Sc2Ru3Si4 (C2/c): calculated and measured properties

### Volume
| source | value | notes |
|---|---|---|
| DFT (r2SCAN) | 14.71 Å³/atom | calculated |
| measured | 14.74 Å³/atom | 293 K, diffraction |